First-principles data

At the AM05 level, Pt3Al (space group Pm-3m, no. 221) ((001) in-plane biaxial strain of -1.6%) shows an electronic DOS in a window of about ±0.2 eV centered on the Fermi energy of 0.671 states/eV per atom and an average Fermi velocity of 3.886 10⁵ m/s.
At the SevenNet-l3i5 (machine-learned potential) level, SnGeO4 (space group P-421m) shows a volume of 11 Å^3/atom.
At the DFT (r2SCAN) level, YLuAl2O6 (space group I-42m, no. 121) (pressure: 10 GPa) shows a calculated E_g (direct) of 4.363 eV.
Experimentally, Sb2Se3 (Pnma) has a volume of 27.09 Å³/atom (diffraction). At the PET-OMat-S+D3(BJ) (machine-learned potential) level, Sb2Se3 (space group C2/m) shows a volume of 27 Å^3/atom.
According to BLYP, Ge5C3 (space group P-43m, no. 215) has an empirical Vickers hardness estimate of 13.60 GPa, a speed of sound (longitudinal, polycrystalline) of 6.472 km/s, a polycrystalline transverse sound velocity of 4.152 km/s and a θ_D from elastic constants of 540.5 K.
At the DFT-PBEsol level, TiMoN2 (space group P-6m2, no. 187) (pressure: 9 GPa) shows an electronic DOS in a window of about ±0.2 eV centered on the Fermi energy of 0.340 states/eV per atom and an average Fermi velocity of 2.088 10⁵ m/s.
At the DFT (r2SCAN) level, Ag4CuInSn2 (space group Pm, no. 6) (ε_biax = -3% in the (010) plane, all other strains zero) shows an electronic DOS in a window of about ±0.2 eV centered on the Fermi energy of 0.275 states/eV per atom and a mean biaxial stress (tension positive) of -5.741 GPa.
According to PBE+D3(BJ), Sb2SSeI2 (space group P21/m) has a volume of 30 Å^3/atom.
At the PBE+D3(BJ) level, VSn2S3Se3 (space group P3m1, no. 156) (under uniaxial strain of -3.6% in the [1-100] direction) shows an a-axis lattice constant of 3.531 Å, a c lattice constant of 17.67 Å, a crystallographic density D_x of 5.287 g/cm^3, a mean distance to the closest neighbouring atom of 2.536 Å, a shortest center-to-vertex distance in the S coordination polyhedron of 2.530 Å and a maximum distance from S to its first-shell neighbors of 2.573 Å.
At the r2SCAN+rVV10 level, YSc2In2N5 (space group Cm, no. 8) ((001) in-plane biaxial strain of +2%) shows an electron effective mass m* of 0.51 mₑ.
At the DFT-PBE level, Hf4ZrC4O (space group R3m, no. 160) (under uniaxial strain of +0.8% in the [1-100] direction) shows an average lateral strain of -0.167 %.
According to MEAM (force field), Ni5Pd3 (space group I4/mmm) (-1% biaxial strain in the (001) plane) has a volume of 13 Å^3/atom.
According to PET-OMat-S (machine-learned potential), GeSi5C5Sn (space group P3m1) (+0.5% biaxial strain in the (0001) plane) has a volume of 13 Å^3/atom.
At the DFT-PBEsol level, MgHgTe2 (space group R3m) (remark: doubtful) shows a calculated bandgap energy of 0.2 eV.
According to DFT-PBE, HfZr4O10 (space group R-3m) (at 20 GPa) has a calculated bandgap energy of 3.6 eV.
According to DFT-PBEsol, KFe2As2 (space group I4/mmm, no. 139) (under uniaxial strain of -1% in the [100] direction) has a volume of 19 Å^3/atom.